Calculated properties

compound; space group; system; experimental value; functional; remark; result
LaRhCu; Pnma; -; -; r2SCAN; -; computed VBM–CBM gap 0.0 eV
hexagonal Zr₂ZnN; P6₃/mmc, No. 194; -; -; PBEsol; -; "volumetric mass density 6.83 g/cm³; decomposition energy (negative if stable) 108 meV per atom; density of states at the Fermi level 0.43 per eV per atom"
cubic BaSnO₃; Pm3̄m, No. 221; -; -; r2SCAN with the gap of HSE06, with independent particles; -; "extinction coefficient k of the film at 365 nm 0.15; film n at 365 nm 2.16"
monoclinic FeCo₄Ni₈; C2/m, No. 12; -; -; r2SCAN; -; "highest magnetic moment on any atom 3.02 μ_B; magnetisation μ0M 1.33 T; Fermi-level spin polarization magnitude 67 %; FM stabilisation energy against the most favourable competing order 60 meV per magnetic atom"
orthorhombic Ti₄CO; Imma, No. 74; -; -; r2SCAN; -; "volumetric mass density 4.83 g/cm³; decomposition energy (negative if stable) 79 meV per atom; cohesion energy 6.17 eV per atom; density of states at the Fermi level 0.59 per eV per atom"
hexagonal Sr₃(BO₃)As; P6₃/mmc, No. 194; -; -; AMSET without the carriers' screening of phonons (r2SCAN's bands fitted to HSE06's, with spin-orbit coupling); -; "ratio of POP to total scattering rate for holes in the pristine crystal at T = 900 K 94 %; AMSET p-type PF_best/PF_worst at 900 K and the optimal doping for the best axis 8.9; p-type PF_max (AMSET, best axis, 900 K) 8.1 μW/(cm K²); AMSET-predicted p-type electrical conductivity at a carrier density of 10¹⁹ cm⁻³ and T = 900 K 1 S/cm; AMSET carrier mobility at a p-type doping level of 10¹⁹ cm⁻³ and T = 900 K 1 cm²/(V s)"
tetragonal Na₅Ca₂; I4/mmm, No. 139; -; -; r2SCAN; -; net magnetization 0.0 μB/atom
orthorhombic RuIr₃O₈; Immm, No. 71; -; -; r2SCAN; -; "highest magnetic moment on any atom 0.49 μ_B; magnetisation μ0M 0.05 T; Fermi-level spin polarization magnitude 9 %; FM stabilisation energy against the most favourable competing order 9 meV per magnetic atom"
calcite LuBO₃; -; -; -; an optimally tuned hybrid (PBE-based, with a spin-orbit correction); -; computed lowest direct band gap minus fundamental band gap from the optimally tuned hybrid 0.34 eV
monoclinic Ti₂Nb₅Mo₄; C2/m, No. 12; -; -; r2SCAN; -; "volumetric mass density 8.49 g/cm³; decomposition energy (negative if stable) 31 meV per atom; cohesion energy 5.90 eV per atom; density of states at the Fermi level 1.08 per eV per atom"
tetragonal Li₃Sc₂; I4/mmm, No. 139; start: r²SCAN; -; G₀W₀@r2SCAN; -; "excited-electron lifetime at 2 eV from one-shot GW 2.02 fs; electron IMFP at 2 eV (G0W0) 0.4 nm; hot-hole lifetime at 2 eV (G0W0) 1.3 fs; G0W0 hole inelastic mean free path at 2 eV 0.8 nm; electron IMFP at 5 eV (G0W0) 0.2 nm"
orthorhombic K₂GeAs₂; Ibam, No. 72; -; -; ensemble Monte Carlo (on r2SCAN's valleys corrected by HSE06); with couplings borrowed from higher states; "Monte Carlo electron mobility along the field at 600 K 4 cm²/(V s); average electron energy at 100 kV/cm and 600 K 0.086 eV; mean electron velocity over the first 50 nm of travel (E = 100 kV/cm, T = 600 K) 0.03 10⁷ cm/s; electron drift velocity at 100 kV/cm and 600 K 0.04 10⁷ cm/s"
orthorhombic Ga₂AlN₃; Imm2, No. 44; -; -; r2SCANh; -; "high-frequency relative permittivity 4.81; lowest optical phonon frequency at Γ 183 cm-1; maximum zone-center phonon frequency with LO-TO splitting 829 cm-1"
tetragonal Ti₃Ni₁₃(100); P4/mmm, No. 123; -; -; PBEsol; -; γ_surf 2.7 J/m^2
hexagonal Sb2Te; P-3m1; -; -; r2SCAN+rVV10; -; average volume per atom 32 A^3/atom
yttrium gallium garnet (Y₃Ga₅O₁₂); -; -; volume = 11.55 Å³/atom (diffraction); r2SCAN; -; average volume per atom 12 A^3/atom
trigonal Mg₂ZnAs₂; P3m1, No. 156; element: Mg; -; r2SCAN+rVV10, harmonic; -; RMS displacement of Mg along one axis at 298 K (r2SCAN) 0.114 Å
alpha-Ga₄GeO₈; C2/m, No. 12; -; -; r2SCAN; -; LTC in the direction of easiest heat flow at 300 K from the phonon Boltzmann equation at the r2SCAN level 22.60 W m-1 K-1
cubic Ti₃Ga₂N; P4₁32, No. 213; -; -; r2SCAN; -; E_f -1.0 eV per atom
monoclinic Cu₂MgSiTe₃S; Cm, No. 8; -; -; HSE06; -; "computed minimum direct band gap 1.75 eV; computed band gap including spin-orbit coupling 1.60 eV"
orthorhombic Sr₂GaGeP; Cmc2₁, No. 36; -; -; r2SCAN+rVV10; -; E_f -0.9 eV per atom
trigonal Sn₂Sb₂Te₄S; P3̄m1, No. 164; -; -; HSE06; -; computed VBM–CBM gap 0.6 eV
tetragonal CuInGeSe₄; I4̄, No. 82; -; -; r2SCAN, of the electrons alone, at long wavelengths; -; "optical birefringence 0.051; refractive index n 2.912"
K6PbSe4; P63mc; (21-30) surface; -; r2SCAN+rVV10; -; γ_surf 0.3 J/m^2
antipovite (Cu₅O₂(PO₄)₂); -; -; -; r2SCAN+U; -; computed minimum direct band gap 1.99 eV
orthorhombic HfTa₅Nb₆; Immm, No. 71; -; -; r2SCAN; -; "volumetric mass density 12.39 g/cm³; decomposition energy (negative if stable) 34 meV per atom; cohesion energy 7.00 eV per atom; density of states at the Fermi level 1.39 per eV per atom"
Ag2ZnSiO4; Pc; -; -; DD-RSH-CAM with spin-orbit coupling; -; computed VBM–CBM gap 3.6 eV
hexagonal LaSeF; P6₃/mmc, No. 194; -; -; r2SCAN; -; E_f -3.3 eV per atom
orthorhombic BiScS₃; Pnma, No. 62; -; -; r2SCAN; -; static dielectric constant 26
tetragonal Cd₂OSe; I4̄2d, No. 122; -; -; QSGW; -; QSGW direct band gap 1.59 eV
rhombohedral HgGa₄As₄S(112̄0); R3m, No. 160; -; -; r2SCAN+rVV10; -; ionization energy 5.4 eV
perovskite YTiO3; Pnma; (010) surface; -; r2SCAN; may be polar; γ_surf 1.6 J/m^2